{"compound": "Mo4Se6TeS", "space_group": "P1, triclinic", "method": "r2SCAN+D3(BJ)", "ρ [g/cm3]": 6.514, "nearest-neighbor distance averaged over all atoms [Å]": 2.530, "a [Å]": 6.566, "cell length b [Å]": 6.804, "c lattice constant [Å]": 7.386, "mean interatomic distance between tellurium and its 3 nearest neighbouring atoms [Å]": 2.791}
{"compound": "(110) Y2RuNi surface", "space_group": "Fm-3m, cubic", "system": "7.1 Å film", "method": "GGA-PBEsol", "surface energy per unit area [J/m²]": 1.51}
{"compound": "Pb3CdSnS5", "space_group": "Cm", "system": "neutral H interstitial, 30-atom cell", "method": "HSE", "calculated width of the largest electronic gap close to E_F [eV]": 0.874, "calculated occupied-unoccupied gap [eV]": 0.000}
{"compound": "(010) AgInZrTe3 surface", "space_group": "P2_1/m, monoclinic", "system": "6.1 Å film", "method": "mBEEF", "remark": "doubtful: it includes the strain energy of another functional's geometry", "surface energy per unit area [J/m²]": 0.31}
{"compound": "HfWRuC", "space_group": "P-6m2, hexagonal", "system": "Mo atom occupying a W lattice site, 1 in 8", "method": "r²SCAN", "density of states within about 0.4 eV of the Fermi energy [states/eV per atom]": 0.510}
{"compound": "(11-20) SrNiCu2 surface", "space_group": "R3m, rhombohedral", "system": "4.1 Å film", "method": "HSE", "remark": "doubtful: it includes the strain energy of another functional's geometry", "surface energy per unit area [J/m²]": 0.97}
{"compound": "chalcostibite copper antimony disulfide", "space_group": "Pnma, orthorhombic", "system": "In atom occupying a Sb lattice site, 1 in 8", "method": "HSE", "calculated width of the largest electronic gap close to E_F [eV]": 1.139, "calculated occupied-unoccupied gap [eV]": 1.139, "experimental value": "CuSbS2 (Pnma): optical gap 1.4 eV (taken as an indirect edge, at an unstated temperature, by diffuse reflectance, on a powder)"}
{"compound": "NaCuClI", "space_group": "P3m1", "system": "neutral Cl-on-I antisite, 36-atom cell", "method": "DD-RSH-CAM", "calculated width of the largest electronic gap close to E_F [eV]": 4.763, "calculated occupied-unoccupied gap [eV]": 4.763}
{"compound": "In3Ga3Al2P8", "space_group": "Pm, monoclinic", "system": "neutral P vacancy defect (site 5 of 8), 32-atom cell", "method": "HSE", "remark": "doubtful", "total spin moment m_s of the cell [μ_B]": 0.500, "maximum local spin moment [μ_B]": 0.041}
{"compound": "HfZrTi2Sn2S12", "space_group": "P1, triclinic", "method": "LDA", "electron effective mass [m0]": 0.71}
{"compound": "Cu4Cd2SiGeSe4Te4", "space_group": "P1, triclinic", "method": "HSE", "ρ [g/cm3]": 5.676, "nearest-neighbor distance averaged over all atoms [Å]": 2.468, "a [Å]": 7.093, "cell length b [Å]": 7.193, "c lattice constant [Å]": 8.454, "mean interatomic distance between silicon and its 4 nearest neighbouring atoms [Å]": 2.422}
{"compound": "MgAl6HfN8", "space_group": "C2/m, monoclinic", "system": "S atom occupying a N lattice site (site 2 of 4), 1 in 16", "method": "SevenNet-l3i5+D3(BJ) (machine-learned potential)", "substitutional energy [eV]": 3.08}
{"compound": "PdAu8", "space_group": "I4/mmm", "method": "GGA-PBEsol", "elastic stiffness c33 [GPa]": 197.2, "elastic stiffness c44 [GPa]": 41.13, "Hill-averaged Poisson ratio": 0.427, "longitudinal wave speed c_L in a polycrystal [km/s]": 3.405, "aggregate shear-wave velocity V_S [km/s]": 1.212, "Θ_D (elastic) [K]": 160.3}
{"compound": "PuOsB4", "space_group": "Cmmm", "system": "Co substituting for Os, 1 in 4", "method": "GGA-PBEsol", "remark": "not the ground state", "density of states within about 0.4 eV of the Fermi energy [states/eV per atom]": 0.893, "spin polarization near the Fermi level [%]": 65.74, "total spin moment m_s of the cell [μ_B]": 17.68, "maximum local spin moment [μ_B]": 4.090}
{"compound": "Ga3PAs2", "space_group": "C2221", "system": "(110) surface, 10.6 Å film", "method": "WC", "calculated electronic band gap [eV]": 0.96}
{"compound": "RbK2Ag3C6", "space_group": "C2/m", "method": "MACE-MPA-0 (machine-learned potential)", "incompressibility [GPa]": 36}
{"compound": "BiScTe3", "space_group": "R3m, rhombohedral", "system": "free-standing 2D crystal, 2 layers", "method": "PET-OMat-S+D3(BJ) (machine-learned potential)", "cleaving energy [J/m²]": 0.58}
{"compound": "Rh5NiS8", "space_group": "I-4m2, tetragonal", "system": "neutral Rh vacancy defect (4-fold site), 28-atom cell", "method": "GGA-PBEsol", "density of states within about 0.4 eV of the Fermi energy [states/eV per atom]": 0.643}
{"compound": "Ag2PdSn", "space_group": "P-6m2, hexagonal", "system": "Cd atom occupying a Pd lattice site, 1 in 9", "method": "PET-OMat-S (machine-learned potential)", "substitutional energy [eV]": -0.64}
{"compound": "La2Sc2Ge2N", "space_group": "I4/mmm, tetragonal", "system": "neutral La-on-Sc antisite defect, 35-atom cell", "method": "r²SCAN", "average outward movement of the atoms coordinating the defect site [Å]": 0.195, "largest host-atom relaxation distance [Å]": 0.196}
{"compound": "Ge2Sb4S3Te5", "space_group": "Cm, monoclinic", "method": "CAM-B3LYP+SOC", "calculated width of the largest electronic gap close to E_F [eV]": 0.780, "calculated occupied-unoccupied gap [eV]": 0.780}
{"compound": "Zr2Rh2Au", "space_group": "P4/mbm", "method": "r2SCAN+SOC", "mean atomic volume [Å^3/atom]": 17.9}
{"compound": "AuGa2", "space_group": "Fm-3m", "system": "(111) surface, 14.0 Å film", "method": "GGA-PBEsol", "surface energy per unit area [J/m²]": 0.80}
{"compound": "Sc3Zn4Si2", "space_group": "P31m", "system": "In substituting for Si, 1 in 6", "method": "r2SCAN+SOC", "substitutional energy [eV]": 0.95}